hybrid DFT (HSE06) run on IrSbTe in P2₁3, #198, (111) plane strained biaxially by -1% finished: calculated min. direct gap = 1.667 eV, hole effective mass m_h* harmonically averaged over directions = 0.253 m_0, strain energy = 3.946 meV atom⁻¹, mean biaxial stress (tension positive) = -2.907 GPa
MGGAC run on hexagonal ZrO in P6̄2m, #189, (0001) plane strained biaxially by +1.5%, remaining dimensions unchanged finished: calculated electronic band gap = 0.00 eV
DFT (r2SCAN) run on Sn₄CSi₃ in Amm2, #38 finished: average volume per atom = 24.3 Å^3/atom
HSE12 run on C6H4S4 in P-1, at 1 GPa finished: calculated electronic band gap = 2.82 eV
DFT (r2SCAN) run on MnNiS₂ in P4̄m2, #115 (remark: doubtful: it includes the strain energy of another functional's geometry) finished: enthalpy of formation = -0.47 eV per atom
HSE06@PBE run on cubic LaAlO₃ in Pm3̄m, #221, (001) plane strained biaxially by +2% finished: calculated electronic band gap = 4.77 eV; vs expt.: unstrained LaAlO3 (R-3c): band gap 5.6 eV (single crystal, optical measurement)
SG4 run on Sn₃HfO₈ in C222, #21 (remark: doubtful) finished: hole effective mass m_h* harmonically averaged over directions = 3.099 m_0
LAK run on ordered Ge₀.₈Si₀.₂C in R3m, #160 finished: DOS within ~0.2 eV of E_F = 0.145 states/eV per atom
GW (G0W0 from r2SCAN) run on SrSc₂O₄ in C2/m, #12 finished: calculated electronic band gap = 4.88 eV
MEAM (force field) run on Co2NiAl in Fm-3m, -0.8% uniaxial strain along [111] finished: average volume per atom = 11.2 Å^3/atom
optPBE-vdW run on Sn₃Ge₁₂Pb in P3m1, #156, under uniaxial strain of +1% in the [112̄0] direction, other dimensions fixed (remark: doubtful: the cell's symmetry or starting geometry may have kept it from a lower structure) finished: strain energy = 0.494 meV atom⁻¹, uniaxial stress σ (positive in tension) = 0.741 GPa
DFT (PBEsol) run on Pd₄NiAgSn₂ in Pmmm, #47 finished: average volume per atom = 15.5 Å^3/atom
TASK run on Cd₄HgS₄Te in Imm2, #44 finished: electron effective mass m* = 0.18 m_0
optB88-vdW run on SiCl₃ in R3̄, #148, (0001) plane strained biaxially by -0.8% finished: average volume per atom = 27.0 Å^3/atom
rVV10 run on MnC₁₈N₅H₁₆O₄ in P1̄, #2, +4.5% [001] uniaxial strain (remark: doubtful) finished: hole effective mass m_h* harmonically averaged over directions = 1.376 m_0
PET-MAD-S 1.6 (machine-learned potential) run on Hf4TeSe3 in Cc, Cc order with 38% unlike pairs finished: enthalpy of formation = -1.10 eV per atom
hybrid DFT (HSE06) run on CrHfCN in Imma, #74 finished: magnetic moment = 0.70 Bohr magnetons per atom
HSE06+D3 run on C₆H₁₂Cl₂HgN₄S₃ in P1̄, #2 finished: calculated min. direct gap = 3.444 eV
MS-PBEl run on Cu₃Ni in P6₃/mmc, #194, lattice fixed to that of Cu₃Al finished: DOS within ~0.2 eV of E_F = 0.544 states/eV per atom
DD-r2SCANH run on Mg₄SSe₂Te in Aem2, #39 finished: calculated electronic band gap = 3.44 eV
DD-PBE0 run on CuGaCl₃Br in P1, #1 finished: calculated electronic band gap = 4.80 eV
DFT (r2SCAN) run on Fe₂MnPdNi₄ in P4/mmm, #123 finished: lowest q = 0 optical phonon frequency ν_opt (minus sign if imaginary) = 122.1 1/cm
hybrid DFT (HSE06) run on Mo₇Co₆ in R3̄m, #166 finished: calculated electronic band gap = 0.00 eV
PET-OMat-S (machine-learned potential) run on In₄HgTe₃ in Pmmm, #47 finished: average volume per atom = 31.0 Å^3/atom
r2SCAN+D3(BJ)-ATM run on alpha-NbO₂ in I4₁/a, #88 finished: average volume per atom = 11.7 Å^3/atom; vs expt.: volume 11.71 Å³/atom (diffraction)
DFT (PBEsol) run on FeCuAl in P4/nmm, #129, uudd state finished: maximum local spin moment = 1.572 μ_B, DOS within ~0.4 eV of E_F = 0.729 states/eV per atom
MS-B86bl run on C₃H₆N₁₀Te₃ in P1, #1, 2 GPa finished: DOS within ~0.4 eV of E_F = 0.131 states/eV per atom
AM05 run on LiZrPdGa in P4̄3m, #215 (remark: doubtful: it includes the strain energy of another functional's geometry) finished: enthalpy of formation = -0.51 eV per atom
DFT-LDA run on TaSn₂S₃Se₃ in P3m1, #156 (remark: doubtful: it includes the strain energy of another functional's geometry) finished: enthalpy of formation = -0.56 eV per atom
DFT-LDA run on ordered Ba₀.₅Sr₀.₅Cl₂ in P4/mmm, #123, (110) plane strained biaxially by +1.6% finished: electron effective mass m* = 0.39 m_0
vdW-DF2 run on Mg2Y2Rh4SnSi3 in P-1, P-1 order with 42% unlike pairs (remark: doubtful: it includes the strain energy of another functional's geometry) finished: enthalpy of formation = -0.64 eV per atom
SevenNet-0 (machine-learned potential) run on MgHg₃STe₃ in R3m, #160 finished: enthalpy of formation = -0.33 eV per atom